Compound	Space group	Case	Theory	Remark	Result	observed
rhombohedral Al2PAs	R3m	(11-20) slab, 3.9 Å thick layer	HSEsol	-	calculated minimum direct band gap 2.930 eV	-
MnAlGe	-	(100)-cut slab, with a thickness of about 10 Å	vdW-DF2	-	electronic density of states near the Fermi level (within about 0.2 eV) 0.519 states/eV per atom; electron spin polarization in an energy window around EF -10.16 %; maximum local spin moment 2.875 μ_B	-
InGa2Al2As5	R3m	(11-20) surface, 4.1 Å film	GGA-PBEsol	-	VBM depth below vacuum 5.40 eV	-
tetragonal Bi2OS2	P4/nmm	-	PBE+D3(BJ)	-	lattice parameter a 3.948 Å; lattice constant c 13.84 Å; theoretical density 7.670 g/cm^3; average nearest-neighbour interatomic distance 2.508 Å; average interlayer spacing 13.84 Å	a = 3.961, c = 13.802 Å (tetragonal layered, CeOBiS2 type, 300 K, synchrotron powder XRD)
trigonal GeSSe	P3m1	freestanding sheet, 3 ML	r2SCAN+D3(BJ)	doubtful: the smearing may have much effect on the result	VBM depth below vacuum 5.59 eV	-
CoNiAl2	P4/mmm	-	GGA-PBE	-	magnetization M 0.14 Bohr magnetons per atom	-
TaAl	R-3m	-	GGA-PBEsol	-	electronic density of states near the Fermi level (within about 0.2 eV) 0.639 states/eV per atom; mean Fermi velocity ⟨vF⟩ 4.734 10⁵ m/s	-
cubic AgAu7	Fm-3m	neutral gold monovacancy (V(Au)) (next to 12 Au), 32-atom simulation cell	GGA-PBE	doubtful	electronic density of states near the Fermi level (within about 0.4 eV) 0.285 states/eV per atom	-
theta-Al2O3	-	(100) slab, 11.6 Å thick layer	r2SCAN+D3(BJ)-ATM	-	VBM depth below vacuum 7.24 eV	-
monoclinic In2GaAl2As5	Cm	-	DFT-LDA	-	calculated band-gap energy 0.45 eV	-
CaZn2Cu3	Cmmm	-	revPBE	doubtful: it includes the strain energy of another functional's geometry	E_f -0.16 eV/atom	-
trigonal HfNbCN	P3m1	neutral niobium monovacancy (V(Nb)), 36-atom simulation cell	GGA-PBE	-	avg. 1NN radial relaxation around the defect (+ outward, − inward) 0.091 Å; maximum host-atom displacement 0.128 Å	-